Calculated properties

monoclinic Hf2V2C3 (2 0 1) surface [C2/m, No. 12] by r²SCAN -> γ_surf 2.45 J/m²
triclinic Sr4Mg4HgCo3(PO4)8 [P1, No. 1] by r2SCAN+U -> bulk modulus B0 83 GPa
orthorhombic Ac3AlSe6 [Cmc2_1, No. 36] by r2SCAN+rVV10 -> modulus of elasticity in shear 19 GPa, elastic modulus 50 GPa
monoclinic Y3HfO6 [P2_1/m, No. 11] by GGA-PBEsol -> formation energy per atom -3.39 eV/atom
orthorhombic Cu3SiO4 [Cccm, No. 66] by r2SCAN+U+rVV10 -> formation energy per atom -1.50 eV/atom
cubic zirconium (Zr) [Fm-3m, No. 225], (1 1 1) face by r²SCAN -> work function 4.33 eV [observed: Zr (α, P63/mmc): work function 4.05 eV]
monoclinic bismuth tungstate (Bi2WO6) [C2/m, No. 12], neutral V_O defect by r²SCAN -> total magnetic moment difference (cell with one vacancy minus perfect cell) 0.00 μ_B
trigonal Zn2AlAsS2 (11-20) surface [P3m1, No. 156] by r²SCAN -> ionisation energy 5.79 eV
orthorhombic potassium pentachloronitrosylruthenate(II) (K2RuONCl5) [Pnma, No. 62] by r2SCAN+rVV10 -> net spin moment 0.00 Bohr magnetons per atom
rutile-type ZrO2 [P42/mnm] by HSE -> calculated direct gap Eg^dir 5.28 eV, density 5.35 g/cm^3, energy above the lowest-energy combination of other phases 51 meV atom⁻¹ [observed: ZrO2 (monoclinic, P21/c): smallest direct gap 5.3 eV (electron energy loss spectroscopy), density 5.89 g/cm³ (298 K)]
hexagonal CaCu2Zn3 [P6/mmm, No. 191] by r2SCAN+rVV10 -> volume per atom 15.8 Å3/atom
monoclinic FeNb4V3Se20 [Pm, No. 6] by r2SCAN+rVV10 -> energy cost of exfoliation per unit area (ΔE_exf) 25.0 meV Å⁻², E_exf (no vdW term) 6.43 meV Å⁻²
monoclinic Sc30Ta6N35S [Cm, No. 8], spin-restricted by r²SCAN -> formation energy per atom -2.05 eV/atom
orthorhombic Na2Pd3O4 [Immm, No. 71] by GW (G0W0 from r2SCAN) -> calculated VBM–CBM gap 1.48 eV
β-magnesium silver antimonide [P4/nmm, No. 129] by r²SCAN -> density 6.33 g/cm^3, energy above the lowest-energy combination of other phases 46 meV atom⁻¹, cohesive energy 2.62 eV/atom, density of states at the Fermi level 0.10 per eV per atom
cubic MgHf3N4 [Pm-3m, No. 221] by GGA-PBEsol -> volume per atom 11.1 Å3/atom
Ta2Nb2C3 [C2/m], neutral C vacancy, C-rich by r²SCAN -> defect formation enthalpy ΔHf 1.57 eV
Sr3Lu4O9 [R3] by r2SCAN+rVV10 -> net spin moment 0.00 Bohr magnetons per atom
monoclinic AgGeSiP3 [Cm, No. 8] by r²SCAN -> density 4.15 g/cm^3, energy above the lowest-energy combination of other phases 23 meV atom⁻¹, cohesive energy 3.68 eV/atom
triclinic Gd3CuO6 (1 1 0) surface [P-1, No. 2] by r2SCAN+U+rVV10 (remark: perhaps lowered by a distortion) -> γ_surf 1.17 J/m²
monoclinic perfluoropentacene (C22F14) [C2/m, No. 12] by r2SCAN+rVV10 -> volume per atom 11.8 Å3/atom [observed: volume 12.50 Å³/atom (diffraction)]
ilmenite-type MgSnO3 [R-3] by a search for surface states (r2SCAN) -> calculated energy depth to which empty surface states extend into the bandgap 0.00 eV, calculated extent of occupied surface states into the band gap 0.01 eV, calculated total extent of surface states into the band gap 0.01 eV
stannite-type Ag2ZnGeS4 by r²SCAN -> volume per atom 21.4 Å3/atom
CF-type monocalcium aluminate, Al_Ca defect by r2SCAN, against HSE06's band edges -> depth of the donor charge transition level from the CBM 1.29 eV, energy of the defect's acceptor level (E_VBM = 0) 6.15 eV, min(ET − EV, EC − ET) for the deepest defect level 1.29 eV